Within r2SCAN+rVV10, the Mg4Rh2Ag3 (10-10) surface (space group #164) (slab thickness = 7.7 Å) is found to have a calculated band gap of 0.00 eV.

In2GaSb3 (space group #12) was studied in PET-OMAD-S (machine-learned potential) (remark: without LO-TO splitting), where its highest phonon wavenumber at q = 0 (without LO–TO splitting) equals 149 cm⁻¹.

Au substituting for Ru in Hf2MoRu (space group P4/mmm) (1 in 8) was studied in SG4, where its DOS within ~0.4 eV of EF equals 0.828 states/eV per atom.

Within r2SCAN, the Ta5RhPt4 (101) surface (space group #123) (slab thickness = 8.3 Å) is found to have a DOS within ~0.2 eV of EF of 0.891 states/eV per atom.

the NaGaO2 (110) surface (space group #122) (slab thickness = 3.7 Å) was studied in r2SCAN, where its EA equals 2.04 eV.

Within HSE06, a neutral O vacancy (next to 2 Mn and 1 Pd) in MnPdO4 (space group P21/c) (36-atom cell, from the pure elements) (remark: doubtful: it includes the strain energy of another functional's geometry) is found to have a formation enthalpy of 1.38 eV.

La8As4PSe3 (space group #166) was studied in r2SCAN+D3(BJ)-ATM+SOC, where its DOS within ~0.4 eV of EF equals 0.347 states/eV per atom.

Within BEEF-vdW, the (110) surface of Ti4RhPd (space group P4/mmm) (8.6 Å film) is found to have a work function Φ of 4.24 eV.

Within PBEsol, the Hf5AlPb2 (101) surface (space group #140) (slab thickness = 12.3 Å) is found to have a surface energy σ of 1.71 J m-2.

Within PBEsol, Cl substituting for O in LaVO4 (space group I41/a) (12.5% Cl) is found to have a calculated highest occupied to lowest unoccupied eigenvalue gap of 0.347 eV.

the La2InGa (110) surface (space group #225) (slab thickness = 16.2 Å) was studied in HSE12, where its calculated band gap equals 0.00 eV.

Within MACE-MPA-0+D3(BJ) (machine-learned potential), the Rb3AuSn4 (100) surface (space group #59) (slab thickness = 7.1 Å) is found to have a surface energy σ of 0.32 J m-2.

Within WC, an aluminum-for-silicon substitution (AlSi) (site 2 of 3) in SrSi6 (space group #63) (1 in every 36 substituted) (remark: doubtful: it includes the strain energy of another functional's geometry) is found to have a substitution energy E_sub of -0.04 eV.

Within PBEsol, ZnIn2Se4 (space group P-42m) (remark: doubtful) is found to have an average ε∞ of 8.375 and a n_avg (long-wavelength limit, mean over directions) of 2.894. When ZnIn2Se4 (I-4) is measured, the electronic permittivity is 6.84 (film, nanostructure, transmittance and reflectance).

Within PBEsol, a tellurium-for-chlorine substitution (TeCl) in BaH2O7Cl2 (space group #15) (1 in every 4 substituted) is found to have a total magnetization of the cell of 1 Bohr magnetons and a maximum atom-resolved spin moment of 0.189 Bohr magnetons.

CsAsF4 (space group #5) was studied in HSE06, where its median of the energy distribution of optical transitions equals 13.74 eV.